Computed values

When orthorhombic HgAg2SiS2Se2 (Fmm2, orthorhombic) is calculated with r2SCAN+D3(BJ), the hole mass (harmonic mean over directions) is 0.666 m_e.
When In4Al2P5As (P3m1) is calculated with HSEsol, the computed band gap is 1.48 eV.
When rhombohedral Pd3Co5 (R3m, rhombohedral) is calculated with PET-OMat-S (machine-learned potential), the volume is 12.8 Å³/atom.
We ran vdW-DF-cx on thortveitite (Sc2Si2O7) (C2/m) (at 3 GPa) and found that its volume is 11.3 Å³/atom. In the lab, Sc2Si2O7 (C2/m) at ambient pressure shows a volume of 11.47 Å³/atom (diffraction).
When rhombohedral SbScO3 (R3m, rhombohedral) is calculated with r2SCAN+rVV10 (remark: doubtful), the hole mass (harmonic mean over directions) is 1.724 m_e.
We ran GGA-PBEsol on monoclinic Bi3PtNi (P2_1/m, monoclinic) (+1.5% axial strain in the [001] direction) and found that its volume is 22.9 Å³/atom.
When rhombohedral Ga3ZnFe4 (R-3m, rhombohedral) (-1.6% axial strain in the [1-100] direction) is calculated with HSE, the net magnetic moment is 1.25 μB/atom.
We ran PET-OMAD-S (machine-learned potential) on orthorhombic Pb3S2Te (Immm, orthorhombic) and found that its lowest optical phonon at the zone centre (negative if imaginary) is -44.82 cm⁻¹.